{"compound": "trigonal Te", "space_group": "P3_221", "system": "+0.5% uniaxial strain along [1-100]", "method": "PBE+D3(BJ)", "remark": "doubtful", "⟨dNN⟩ [angstrom]": 2.913, "distance from tellurium to the closest atom in its first coordination shell [angstrom]": 2.912, "first-shell Te bond distance (max.) [angstrom]": 2.914}
{"compound": "GeBi2As2I2", "space_group": "R-3m", "method": "rev-vdW-DF2", "ΔHf [eV atom⁻¹]": -0.26}
{"compound": "NbS2", "space_group": "P-3m1", "system": "+3% biaxial strain in the (0001) plane, other dimensions held", "method": "PBE+D3(BJ)", "⟨dNN⟩ [angstrom]": 2.486, "distance from niobium to the closest atom in its first coordination shell [angstrom]": 2.486, "first-shell Nb bond distance (max.) [angstrom]": 2.486}
{"compound": "LiInOTe", "space_group": "Pmm2", "system": "+0.8% biaxial strain in the (001) plane", "method": "PBEsol+D3", "electronic DOS in a window of about ±0.2 eV centered on the Fermi energy [states/eV per atom]": 0.228, "Fermi velocity averaged over the Fermi surface [10⁵ m/s]": 4.476}
{"compound": "AlB5N6", "space_group": "R32", "system": "+2% biaxial strain in the (0001) plane", "method": "revPBE+D3(BJ)", "effective mass of electrons [mₑ]": 0.98}
{"compound": "Fe4SiO8", "space_group": "P-1", "method": "PBE+U", "lattice parameter along the a axis [angstrom]": 2.996, "cell length b [angstrom]": 6.529, "cell length c [angstrom]": 7.888}
{"compound": "ordered Al0.5In0.5N", "space_group": "Cm", "method": "r2SCAN meta-GGA", "lattice parameter along the a axis [angstrom]": 12.12, "cell length b [angstrom]": 3.305, "cell length c [angstrom]": 5.782, "theoretical density [g/cm³]": 5.500, "⟨dNN⟩ [angstrom]": 1.958, "angle between the a and c axes of the conventional cell [degrees]": 117.7}
{"compound": "AgAlO2", "space_group": "P63/mmc", "method": "HSE06@PBE", "computed min. direct gap [eV]": 4.302}
{"compound": "Bi3TeSe2", "space_group": "P-3m1", "system": "+3% biaxial strain in the (0001) plane", "method": "GFN1-xTB (tight binding)", "elastic strain energy [meV atom⁻¹]": 9.123, "half-trace of the in-plane stress tensor (compression negative) [GPa]": 1.728}
{"compound": "NdOF", "space_group": "R-3m", "system": "on the lattice of GdOF", "method": "DFT (PBEsol)", "computed electronic band gap [eV]": 0.20}
{"compound": "GaInO3", "space_group": "P6_3/mmc", "method": "DFT-LDA", "atomic volume [Å³ per atom]": 11.4, "experiment": "volume 11.42 Å³/atom (diffraction)"}
{"compound": "Gd4Os7Ge6", "space_group": "Im-3m", "method": "PBE+U", "ΔHf [eV atom⁻¹]": -0.35}
{"compound": "LiBiO3", "space_group": "R3c", "system": "on the lattice of LiNbO3", "method": "DFT (PBEsol)", "computed electronic band gap [eV]": 1.07, "experiment": "unstrained LiBiO3 (Pccn): optical gap 1.7 eV (diffuse reflectance)"}
{"compound": "InSbTe3", "system": "free-standing 2D crystal, +1.5% biaxial strain in its plane", "method": "r2SCAN meta-GGA", "remark": "doubtful", "valence band maximum below the vacuum level [eV]": 5.07}
{"compound": "Pb3Si3CGe5", "space_group": "P3m1", "method": "PET-OMat-S (machine-learned potential)", "atomic volume [Å³ per atom]": 24.9}
{"compound": "Zn4GeSiO8", "space_group": "I-4", "system": "+4.5% uniaxial strain along [100]", "method": "DFT (PBEsol)", "atomic volume [Å³ per atom]": 11.8}
{"compound": "CuInO2", "space_group": "P3m1", "method": "DFT (PBE)", "ΔHf [eV atom⁻¹]": -0.87}
{"compound": "marcasite FeS2", "space_group": "Pnnm", "system": "+0.8% uniaxial strain along [001]", "method": "r2SCAN meta-GGA", "atomic volume [Å³ per atom]": 13.6, "experiment": "unstrained FeS2 (Pnnm): volume 13.61 Å³/atom (diffraction)"}
{"compound": "NbWAl6", "space_group": "P4/mmm", "system": "at 16 GPa", "method": "rev-vdW-DF2", "electronic DOS in a window of about ±0.2 eV centered on the Fermi energy [states/eV per atom]": 0.397}
{"compound": "TaWCN", "space_group": "Cm", "method": "DFT (PBE)", "N(EF) [states/eV per atom]": 0.092}
{"compound": "2H-SnS2", "system": "-3% uniaxial strain along [11-20]", "method": "PBE+D3(BJ)", "elastic strain energy [meV atom⁻¹]": 7.805, "uniaxial tensile stress (negative in compression) [GPa]": -3.797}
{"compound": "InGaPAs", "space_group": "Pmm2", "system": "-1.5% biaxial strain in the (001) plane", "method": "DFT-LDA", "atomic volume [Å³ per atom]": 23.1}
{"compound": "AgCuTa2O6", "space_group": "R32", "method": "DFT (PBE)", "remark": "doubtful: it includes the strain energy of another functional's geometry", "ΔHf [eV atom⁻¹]": -1.94}
{"compound": "perovskite-type LaRh3B", "system": "+2.25% uniaxial strain along [001]", "method": "r2SCAN meta-GGA", "lowest zone-center optical phonon frequency (negative if imaginary) [cm-1]": 63.22}
{"compound": "ordered Hf0.5Zr0.5", "space_group": "P-6m2", "system": "at 4.5 GPa", "method": "r2SCAN meta-GGA", "electronic DOS in a window of about ±0.2 eV centered on the Fermi energy [states/eV per atom]": 0.740}
{"compound": "TaGeSi", "space_group": "I4mm", "system": "+1.5% biaxial strain in the (001) plane", "method": "DFT (PBE)", "out-of-plane strain normal to (001) [%]": -0.674}
{"compound": "gray antimony (Sb)", "system": "at 1 GPa", "method": "SevenNet-l3i5 (machine-learned potential)", "remark": "without LO-TO splitting", "highest-frequency Γ mode without LO–TO splitting [cm-1]": 146, "experiment": "Sb (A7 (Sb-I), R-3m) at ambient pressure: highest zone-centre phonon 149.8 cm⁻¹ (300 K, Raman spectroscopy)"}
{"compound": "ordered K0.5Na0.5HTe", "space_group": "Pm", "system": "+1.2% uniaxial strain along [010]", "method": "GW (G0W0 from PBE)", "computed min. direct gap [eV]": 3.744}
{"compound": "ordered Sn0.5Ge0.5F4", "space_group": "C2/m", "system": "+2% uniaxial strain along [010]", "method": "DFT-LDA", "elastic strain energy [meV atom⁻¹]": 4.102, "uniaxial tensile stress (negative in compression) [GPa]": 5.573}
{"compound": "SnSi2C3", "space_group": "Cm", "method": "DFT (PBEsol)", "directionally averaged hole effective mass (harmonic mean) [mₑ]": 0.440}
{"compound": "ZrSSe", "space_group": "P3m1", "method": "MACE-MPA-0+D3(BJ) (machine-learned potential)", "G_Hill [GPa]": 22.56, "Young's modulus (Voigt–Reuss–Hill average) [GPa]": 55.78, "elastic tensor component C11 [GPa]": 126.8, "elastic tensor component C12 [GPa]": 22.85, "elastic tensor component C13 [GPa]": 8.14, "elastic tensor component C33 [GPa]": 39.20}
{"compound": "ordered Si0.25Ge0.75C", "space_group": "P-43m", "system": "-1% uniaxial strain along [001]", "method": "GFN1-xTB (tight binding)", "directionally averaged hole effective mass (harmonic mean) [mₑ]": 0.845, "elastic strain energy [meV atom⁻¹]": 0.815, "uniaxial tensile stress (negative in compression) [GPa]": -2.160}